Computed values

Ga3Al5N8 (#21) (-1.5% [100] uniaxial strain) was studied in hybrid DFT (HSE06) (remark: doubtful), where its directional harmonic mean hole mass ⟨1/m_h*⟩⁻¹ equals 0.543 m_e.
Co7Al (Fm-3m) (+2.25% biaxial strain in the (001) plane, other dimensions held) was studied in AM05, where its DOS within ~0.2 eV of E_F equals 1.427 states/eV per atom, its electron spin polarization in an energy window around E_F equals -61.18 %, its highest spin magnetic moment among all atomic sites equals 1.445 μB, its elastic strain energy equals 14.70 meV per atom and its mean in-plane stress (negative in compression) equals 9.398 GPa.
MnGe4Te5 (#79) was studied in DFT (r2SCAN) (remark: not the ground state), where its lowest optical phonon frequency at Γ (imaginary shown as negative) equals -40.31 cm^-1.
Within optB88-vdW, MoW2SiC4 (#156) (P3m1 atomic arrangement with 40% mixed pairs) is found to have a calculated bandgap energy of 0.00 eV.
Within rSCAN, C2H10N2OS3W (#14) is found to have a conduction-band effective mass of 2.83 m_e.
Within DFT (LDA), SnGe4Si7 (#156) (+1.5% (0001) biaxial strain) is found to have a calculated bandgap energy of 0.00 eV.
Experiment gives unstrained ZnS (16-layer polytype, P63mc) a volume of 19.78 Å³/atom (diffraction). ZnS (zinc sulfide) (#186) (+2.25% [1-100] uniaxial strain) was studied in PET-MAD-S 1.6 (machine-learned potential), where its volume per atom equals 19.8 Å³/atom.
C2H6Hg2O6S2 (#15) (pressure: 4.5 GPa) was studied in HSE06+D3(BJ), where its calculated bandgap energy equals 4.27 eV.
MnSn2Te4 (#12) (spin-parallel state) was studied in DFT-PBEsol, where its magnetic moment equals 0.52 Bohr magnetons per atom.
In the lab, C5H4N2O2 (P21/m) at ambient pressure shows a volume of 10.17 Å³/atom (293 K, diffraction). C5H4N2O2 (P21/m) (at 1 GPa) was studied in rVV10, where its volume per atom equals 9.1 Å³/atom.
AlTe3 (#63) was studied in r2SCAN+D3(BJ), where its DOS within ~0.2 eV of E_F equals 0.369 states/eV per atom.
In the lab, FeNbO4 (P2/c) shows an optical gap of 2.04 eV (monoclinic, powder, diffuse reflectance). monoclinic iron(III) niobate (#13) was studied in hybrid DFT (HSE06), where its calculated bandgap energy equals 3.18 eV.
Within PET-OMat-S (machine-learned potential), GaNiFeTi (#216) (remark: not the ground state; without LO-TO splitting) is found to have a maximum zone-center phonon frequency (no LO-TO splitting) of 261 cm^-1.
Sc4GaSeS2 (P2/m) was studied in DFT-PBEsol, where its calculated bandgap energy equals 0.00 eV.
Within DFT-PBEsol, Sn4Ge2S3Te3 (#10) (pressure: 3 GPa) is found to have a volume per atom of 24.8 Å³/atom.
Within DFT (r2SCAN), Ir4Rh4Zn4Al3In (P-42m) is found to have an enthalpy of formation of -0.64 eV per atom.
Within PET-OMat-S (machine-learned potential), Ga6InAs4Sb3 (#8) (remark: without LO-TO splitting) is found to have a maximum zone-center phonon frequency (no LO-TO splitting) of 241 cm^-1.
Within DFT-PBEsol, Sn2InAg4Sb (#25) is found to have an enthalpy of formation of 0.02 eV per atom.
chalcostibite copper antimony disulfide (pressure: 4.5 GPa) was studied in DFT-PBEsol (remark: doubtful: the result may have an error that comes from the set-up or the analysis), where its conduction-band effective mass equals 0.34 m_e.
Within DFT (r2SCAN), Cu3Au-type SnNi3 (-2.4% [001] uniaxial strain) is found to have a volumetric mass density of 9.795 g/cc, a ⟨d_NN⟩ of 2.591 Å, a distance from tin to the closest atom in its first coordination shell of 2.591 Å, a largest Sn–ligand distance in the first coordination shell of 2.634 Å and an average strain perpendicular to the loading direction of 0.892 %.
NbTaSi2P2 (#6) was studied in HISS (remark: doubtful: the cell's symmetry or starting geometry may have kept it from a lower structure), where its volume per atom equals 16.2 Å³/atom.
Co2Ag2In3Sb3 (#156) (-2.4% [1-100] uniaxial strain) was studied in DFT-PBEsol, where its calculated bandgap energy equals 0.00 eV.
Within r2SCAN+D3(BJ), CO2 (carbon dioxide) (#60) (pressure: 0.5 GPa) is found to have a conduction-band effective mass of 0.71 m_e.
Ti4MnCo (Cmmm) was studied in DFT-PBEsol, where its θ_D from elastic constants equals 441.4 K.